Q: What does LDA give for orthorhombic PtPdSi2 [Pmn21, No. 31]?
A: The longest center-to-vertex distance in the Pt coordination polyhedron is 2.881 angstrom.

Q: What does PBEsol give for orthorhombic MgGa2GeN4 [Pmm2, No. 25] (under biaxial strain of +1% in the (001) plane)?
A: The longest center-to-vertex distance in the N coordination polyhedron is 2.103 angstrom and the out-of-plane strain ε⊥ for the (001) orientation is -1.188 %.

Q: What does PW91 give for tetragonal B2NAs [P-4m2, No. 115]?
A: The lowest ω_opt(Γ) (< 0 if imaginary) is 320.8 1/cm.

Task: estimate the PBEsol result for cubic W3Tc [Pm-3n, No. 223].
Answer: formation energy per atom 0.06 eV/atom

Task: estimate the PBEsol+D3 result for CdHgSSe [P3m1] (+0.8% uniaxial strain along [0001]).
Answer: mean atomic volume 25.6 Å^3/atom

Q: What does GFN1-xTB (tight binding) give for trigonal PtS2 (platinum disulfide) [P-3m1, No. 164] (uniaxial strain ∥ [1-100]: +3%) (remark: doubtful: the gap is so narrow that the bands may be crossed or inverted)?
A: The computed band gap is 0.12 eV.
In the lab, unstrained PtS2 (P-3m1) shows a band gap of 0.95 eV.

Q: What does HSE06@PBE give for orthorhombic Zr3GeO8 [Amm2, No. 38]?
A: The computed band gap is 4.25 eV.

Q: What does LDA give for WNbAlC [P-3m1]?
A: The formation energy per atom is -0.32 eV/atom.

Task: estimate the MACE-MPA-0 (machine-learned potential) result for hexagonal TaMo2CrN4 [P-6m2, No. 187].
Answer: C44 130.6 GPa, ν_VRH 0.313, longitudinal wave velocity of the polycrystalline aggregate 7.609 km/s, polycrystalline shear wave velocity 3.970 km/s and θD from the mean sound velocity 614.9 K

Q: What does PET-OMat-S+D3(BJ) (machine-learned potential) give for NaLiMg2F6 [Amm2] (at 10 GPa)?
A: The mean atomic volume is 9.4 Å^3/atom.

Q: What does PBE give for δ-tantalum nitride [Fm-3m, No. 225]?
A: The mean Fermi velocity ⟨vF⟩ is 10.29 10⁵ m/s.

Q: What does revPBE give for tetragonal SrCaFe2O6 [P4/mmm, No. 123] (remark: doubtful: it includes the strain energy of another functional's geometry)?
A: The formation energy per atom is -2.03 eV/atom.

Task: estimate the r²SCAN result for tetragonal Ga3AsSb2 [I-4m2, No. 119].
Answer: lowest ω_opt(Γ) (< 0 if imaginary) 56.89 1/cm

Task: estimate the PET-OMAD-S (machine-learned potential) result for hexagonal MoP (molybdenum phosphide) [P63/mmc, No. 194] (NiAs-type starting geometry).
Answer: formation energy per atom -0.67 eV/atom

Q: What does PET-MAD-S 1.6+D3(BJ) (machine-learned potential) give for orthorhombic ordered AlP0.75Sb0.25 [Amm2, No. 38]?
A: The mean atomic volume is 22.3 Å^3/atom.

Q: What does LDA give for cubic Ni3Fe [Fm-3m, No. 225]?
A: The mean Fermi velocity ⟨vF⟩ is 2.349 10⁵ m/s and the maximum spin magnetic moment on a single atom is 2.749 Bohr magnetons.
Experiment gives Ni3Fe (phase not stated) an ordered moment of 2.91 μB (for Fe).

Task: estimate the r²SCAN result for orthorhombic ordered Ge1.5Si1.5N4 [Imm2, No. 44].
Answer: reciprocal of the direction-averaged inverse hole effective mass 0.764 m_e

Task: estimate the PBEsol result for monoclinic ordered Mg0.5Zn0.5O [Pm, No. 6].
Answer: cell length a 5.583 angstrom, lattice parameter b 3.236 angstrom, c 7.880 angstrom, D_calc 4.258 g/cm3, mean distance to the closest neighbouring atom 1.970 angstrom and β (conventional cell) 90.18 °

Task: estimate the MACE-MPA-0 (machine-learned potential) result for orthorhombic TiW2 [Fmmm, No. 69].
Answer: mean atomic volume 16.1 Å^3/atom

Task: estimate the PET-MAD-S 1.6 (machine-learned potential) result for AgCuHgI4 [P222] (-1% biaxial strain in the (001) plane).
Answer: elastic strain energy 0.507 meV per atom and average in-plane normal stress (+ tensile, − compressive) -0.206 GPa

Task: estimate the PBE result for La3Ni8Sn4 [P63mc].
Answer: formation energy per atom -0.45 eV/atom

Q: What does PBE give for trigonal AuInS2 [P3m1, No. 156] (remark: doubtful)?
A: The mean Fermi velocity ⟨vF⟩ is 3.907 10⁵ m/s.

Task: estimate the PBE0@PBE result for tetragonal Cs2PbSnCl6 [P4/m, No. 83].
Answer: computed minimum direct band gap 2.767 eV

Task: estimate the PBEsol result for orthorhombic MoNiCuAl [Pmmm, No. 47] (under biaxial strain of -1% in the (001) plane).
Answer: longest center-to-vertex distance in the Cu coordination polyhedron 2.655 angstrom and out-of-plane strain ε⊥ for the (001) orientation 1.266 %

Q: What does GFN1-xTB (tight binding) give for GeSi7 [Amm2] (+1% uniaxial strain along [001], other dimensions held)?
A: The lowest ω_opt(Γ) (< 0 if imaginary) is 78.25 1/cm.

Q: What does LDA give for monoclinic Hf3WSi2 [C2, No. 5] (in the Ta3WSi2 lattice)?
A: The N(E) within ~0.4 eV of EF is 0.509 states/eV per atom.

Task: estimate the vdW-DF-cx result for hexagonal Al2NP [P-6m2, No. 187].
Answer: computed band gap 0.37 eV

Task: estimate the Stillinger-Weber (force field) result for orthorhombic CdHg2Zn2Te5 [Imm2, No. 44] (uniaxial strain ∥ [100]: +2.25%).
Answer: mean atomic volume 31.8 Å^3/atom

Q: What does PBE give for Au (gold)?
A: The N(E) within ~0.2 eV of EF is 0.293 states/eV per atom, the mean Fermi velocity ⟨vF⟩ is 13.28 10⁵ m/s, the Hill shear modulus is 19.42 GPa, the Young's modulus (Voigt–Reuss–Hill average) is 55.66 GPa, the C11 is 153.6 GPa and the C12 is 131.0 GPa.
As measured, it has a shear modulus of 27 GPa, a Young's modulus of 80 GPa, a C11 of 186 GPa (fcc) and a C12 of 159 GPa (fcc).

Task: estimate the PBEsol result for tetragonal Mo2Co2Ni [I4/mmm, No. 139].
Answer: total magnetic moment per atom 0.54 μB/atom

Q: What does PBEsol give for orthorhombic FeTe (iron telluride) [Cmcm, No. 63] (in the VTe lattice)?
A: The N(E) within ~0.4 eV of EF is 1.512 states/eV per atom and the maximum spin magnetic moment on a single atom is 2.603 Bohr magnetons.
In experiments on unstrained FeTe (P4/nmm), the ordered moment is 2.3 μB (for Fe, approximate).

Q: What does MACE-MPA-0 (machine-learned potential) give for hexagonal Ag4InBi [P-6m2, No. 187] (remark: without LO-TO splitting)?
A: The top zone-centre optical mode is 120 1/cm.